trigonal NiNaIO6 [P312] / r2SCAN+U / mean atomic volume 12 Å³ per atom
rhombohedral SiBO3 [R3] / GW (G0W0 from r2SCAN) / calculated band gap 8.4 eV
orthorhombic ordered ZnTe0.5S0.5 [Pna21] / r2SCANh, of the electrons alone, at long wavelengths / birefringence Δn 0.036 / refr. index 2.516
tetragonal Be4Ir4Ba [P42/n] / r²SCAN / net spin moment 0.0 μ_B/atom
orthorhombic LiGe3N4 [Imm2] / HSE06 / calculated direct band gap 4.30 eV
orthorhombic Nd3ON2 [Immm] / r²SCAN (remark: 4f moments left out) / net spin moment 0.0 μ_B/atom
Au5Sb7 [P-3m1] / r²SCAN / net spin moment 0.0 μ_B/atom
orthorhombic Ru2W [Cmcm] / r²SCAN / shear modulus 146 GPa / elastic modulus (E) 381 GPa
hexagonal BeSc2Si3 [P6/mmm] / r²SCAN / formation energy per atom -0.6 eV per atom
hexagonal ordered Zr0.5Ti0.5B2 [P6/mmm] / r²SCAN / bulk modulus K 250 GPa
CO2 [I-42d] / HSE06 / calculated direct band gap 10.42 eV / density ρ 3.23 g/cm³ / E_hull (compound itself excluded from the hull) 401 meV per atom; vs lab value: CO2 (dry ice, Pa-3): density 1560 kg/m³, or 1.56 g/cm³
monoclinic ZnMgLi5As3 [Cm] / r²SCAN / mean atomic volume 17 Å³ per atom
BaI2 [Pa-3], temperature: 600, bands: hse06, doping: 21 / Boltzmann transport at a constant relaxation time (r2SCAN's bands fitted to HSE06's, with spin-orbit coupling) / thermopower at 600 K for electron doping of 10²¹ cm⁻³ within the constant scattering time approximation -110 μV K⁻¹ / conductivity effective mass m*c at 600 K for an electron concentration of 10²¹ cm⁻³ 1.29 m0 / Nv*K* at 600 K for an electron density of 10²¹ cm⁻³ 1.9 / n-type PF_max (600 K, τ = 10 fs) 29.5 μW/(cm K²) / doping-optimised n-type power factor along the most favourable axis at 600 K for a 10 fs scattering time 29.5 μW/(cm K²) / best-to-worst-axis S²σ ratio at 600 K, at the electron concentration that maximises the best-axis S²σ 1.0
cubic Mn7KO12 [Im-3] / r²SCAN / mean atomic volume 10 Å³ per atom
monoclinic Al2Pd2O7 [C2/m], temperature: 300 / Boltzmann equation in the hybrid HSE06 / HSE06-BTE ⟨κl⟩ at 300 K 36.97 W m-1 K-1 / lowest principal lattice thermal conductivity κ_lat at T = 300 K with the HSE06 hybrid functional 7.08 W m-1 K-1 / κ_lat anisotropy (most conductive over least conductive direction) at T = 300 K in HSE06 11.2 / average frequency-normalised phonon broadening at 300 K at the HSE06 level 0.6 % / off-diagonal share of the lattice thermal conductivity at 300 K in an HSE06 BTE calculation 1.19 %
hexagonal Nb3ZrO6 [P6322] / r2SCAN, with independent particles / extinction coefficient k of the film at 365 nm 1.95 / film n at 365 nm 3.07
monoclinic SnAlF5 [C2/m] / TASK / calculated difference between the minimum direct gap and the fundamental gap with the TASK functional 0.06 eV
rhombohedral NiMoB2O6 [R-3] / r2SCAN+U / mean atomic volume 9 Å³ per atom
tetragonal SnWO4 (tin(II) tungstate) [I41/a], (100) slab / r²SCAN / surface energy γ 0.2 J/m²
Y3AgCuAuTe6 [P1] / phonons at Γ and the response to a field (r2SCAN) / static relative permittivity supplied to AMSET 16.8 / effective polar optical phonon energy ħω_po 19 meV
trigonal ZnCdPrKS4 [P3m1] / r²SCAN (remark: 4f levels left out) / calculated band gap 2.3 eV
6H-gallium monophosphide [P63mc] / HSE06 / calculated direct band gap 2.38 eV / calculated band gap including spin-orbit coupling 2.20 eV; vs lab value: GaP (zincblende, F-43m): smallest direct gap 2.78 eV (300 K, at zone centre), band gap 2.25 eV (indirect)
Sr3Ga2As4 [C2/c] / r2SCANh / calculated direct band gap 1.65 eV / calculated band gap including spin-orbit coupling 1.51 eV / density ρ 4.80 g/cm³ / E_hull (compound itself excluded from the hull) -5 meV per atom; vs lab value: density 4.847 g/cm³ (single crystal, 200 K, calculated from X-ray cell)
Ca2Pt3In [R-3m], (20-25) surface / PBEsol / workfunction 3.4 eV
cubic Ni2MgSb [Fm-3m] / r²SCAN / formation energy per atom -0.2 eV per atom
CaPd3O6 [Cmmm] / HSE06 / net spin moment 0.0 μ_B/atom
Ba2LaAgHf4O12 [Pm] / r²SCAN / net spin moment 0.0 μ_B/atom
tetragonal CuFeO2 (copper(I) ferrite) [I-4m2] / r2SCAN+U / net spin moment 0.0 μ_B/atom; vs lab value: CuFeO2 (delafossite, rhombohedral, R-3m): saturation moment per atom 1.25 μB (powder, in a saturating field, 8 K, pulsed-field magnetization)
Hg2Mo2O7 [P-1] / r2SCAN with independent particles and HSE06's gap / Abbe number Vd 12.3 / spread in the absorption edge across light polarizations 0.31 eV / ε∞ (IPA) 5.72 / theoretical maximum solar cell efficiency for a film 500 nm thick 2.4 % / α(589 nm) 0.00 per μm
trigonal HfGa2S4 [P3m1] / r2SCAN+rVV10 / density ρ 4.78 g/cm³ / E_hull (compound itself excluded from the hull) 4 meV per atom / crystal binding energy relative to isolated atoms 4.79 eV per atom
trigonal BaNaAsS3 [P-3] / r2SCAN+D3 / shear modulus 12 GPa / elastic modulus (E) 31 GPa
rhombohedral Hf2AsSe2 [R-3m], spin-orbit: if heavy / Ziman's formula (on r2SCAN's electron-phonon coupling, with PBEsol's spin-orbit correction) / phonon-limited TCR at 300 K (r2SCAN, including any SOC correction) 0.347 % per K